DFT results

r2SCAN gives B2 YRh (Pm-3m) (at 8 GPa) (remark: doubtful) a N(E) within ~0.2 eV of E_F of 0.468 states/eV per atom and an average Fermi velocity of 5.385 10⁵ m/s.
PBEsol gives TaNbN2 (P-6m2) (+2.4% biaxial strain in the (10-10) plane) a c-axis lattice parameter of 5.663 Å, a crystallographic density D_x of 11.64 g cm⁻³, a mean nearest-neighbour distance of 2.201 Å, a minimum first-shell coordination distance d_min of Ta of 2.200 Å, a maximum distance from Ta to its first-shell neighbors of 2.228 Å and a strain perpendicular to the (10-10) plane of -1.478 %.
PBE+D3(BJ) gives Bi3Ta3Te4Se2 (P3m1, No. 156) a N(E) within ~0.4 eV of E_F of 0.351 states/eV per atom.
PBE+D3(BJ) predicts that SrPbF4 (P4/mmm) has a calculated minimum direct band gap of 4.917 eV.
revTPSS predicts that LiCo6P4 (P-6m2, No. 187) has a volume of 10.8 Å^3/atom.
LDA predicts that CoNiSi (F-43m) (remark: doubtful) has a volume of 12.0 Å^3/atom.
r2SCAN predicts that SnSi5 (Amm2, No. 38) has a volume of 22.3 Å^3/atom.
rigid-ion Morse (force field) gives MgZnSn2O6 (R3) (+1.2% biaxial strain in the (0001) plane) a volume of 11.5 Å^3/atom.
AM05 gives rock-salt ZrC (Fm-3m) a N(E) within ~0.2 eV of E_F of 0.157 states/eV per atom and an average Fermi velocity of 5.604 10⁵ m/s.
PBE gives TaNbB2 (R-3m, No. 166) a formation enthalpy of -0.64 eV atom⁻¹.
MS2 gives CoPdGe (P4/nmm) (on the lattice of IrPdGe) a net spin moment of 0.33 μ_B/atom.
PBE predicts that SrCaMoO4 (I4mm) has a volume of 13.8 Å^3/atom.
PBE predicts that Mg2CdZn3O6 (P3m1) (+3% biaxial strain in the (0001) plane, other dimensions held) has a conduction-band effective mass of 0.19 m_e.
r2SCAN predicts that AuCuGa2O4 (P-6m2, No. 187) (remark: doubtful: it includes the strain energy of another functional's geometry) has a formation enthalpy of -1.45 eV atom⁻¹.
PBE gives NbMoN2 (P-6m2, No. 187) (at 7.5 GPa) a volume of 10.3 Å^3/atom.
HSE06 predicts that YInN2 (R-3m) (remark: doubtful: it includes the strain energy of another functional's geometry) has a ΔE vs. P-3m1 order of -18.28 meV per atom.
PBE gives 4H-SiC (P63mc, No. 186) (-3.6% biaxial strain in the (0001) plane, other dimensions held) a calculated band gap of 1.95 eV. Measurements on unstrained SiC (4H, P63mc) find a band gap of 3.2 eV (298 K).
LDA predicts that PbSiC2 (Pmm2, No. 25) (at 1 GPa) has a volume of 14.6 Å^3/atom.
mBJ predicts that NaOH (R3m, No. 160) (+2.25% shear strain between [0001] and [11-20]) (remark: doubtful) has a harmonic average of the effective mass of holes over crystal directions of 2.829 m_e.
PBE gives Cd2HfZrO6 (R3, No. 146) a lattice parameter a of 5.640 Å, a c-axis lattice parameter of 14.84 Å, a crystallographic density D_x of 7.194 g cm⁻³ and a mean nearest-neighbour distance of 2.124 Å.
r2SCAN predicts that Sr2CaF6 (Immm, No. 71) has an average electronic part of the relative permittivity of 2.183.
r2SCAN gives NaAu2 (Fd-3m) (-1.5% biaxial strain in the (001) plane) a volume of 19.9 Å^3/atom. Experimentally, unstrained NaAu2 (Fd-3m) has a volume of 20.16 Å³/atom (diffraction).
PBE+D3(BJ) gives HfPtSe4 (P2/m, No. 10) a K_0 of 39 GPa.
r2SCAN+rVV10 predicts that ZnSiN2 (P-6m2) has a formation enthalpy of 0.29 eV atom⁻¹.